Benchmark for C5H9N2O8Tm (C2221)

Volume: calculated: r2SCAN+rVV10 9.89 Å³/atom | measured: 10.21 Å³/atom (296 K, diffraction)